First-principles data

When Ge3C (space group P3m1) is calculated with PBE, the density is 4.918 g/cm^3, the average nearest-neighbor distance is 2.198 angstrom, the cell length a is 3.824 angstrom, the unit cell dimension c is 12.26 angstrom and the mean distance d_avg of the 4 nearest atoms from the C site is 2.178 angstrom.
As measured, unstrained SiO2 (P6222) has a volume of 13.23 Å³/atom (diffraction). We ran rigid-ion Morse (force field) on high quartz (SiO2) (+1% biaxial strain parallel to (10-10)) and found that its volume is 14 A^3/atom.
We ran PBE on WRuN2 (tungsten ruthenium nitride) (space group P3m1, No. 156) (remark: doubtful: it includes the strain energy of another functional's geometry) and found that its E_f is 0.2 eV/atom.
When BaAlGe (barium aluminum germanide) (space group P-6m2, No. 187) (+2.25% biaxial strain parallel to (0001)) is calculated with PBEsol, the density of states within about 0.2 eV of the Fermi energy is 0.573 states/eV per atom, the average Fermi velocity is 4.636 10⁵ m/s, the elastic strain energy is 10.08 meV per atom and the average of the two in-plane principal stresses (tension taken as positive) is 2.393 GPa.
When MnHgS2 (manganese mercury sulfide) (space group P3m1, No. 156) (lattice parameters set to CdHgS2 values) is calculated with r2SCAN, the calculated band gap Eg is 0.2 eV.
When ZrSiC2 (space group R3m, No. 160) (+2.4% biaxial strain parallel to (0001)) is calculated with PBEsol (remark: doubtful), the static εr is 20.
When In4Ga4SSe7 (space group P3m1, No. 156) (+1.5% biaxial strain parallel to (0001)) is calculated with PBE+D3(BJ), the volume is 27 A^3/atom.
When SrHfMoO6 (strontium hafnium molybdenum oxide) (space group F-43m, No. 216) is calculated with PBE (remark: without LO-TO splitting), the highest phonon wavenumber at q = 0 (without LO–TO splitting) is 895 1/cm.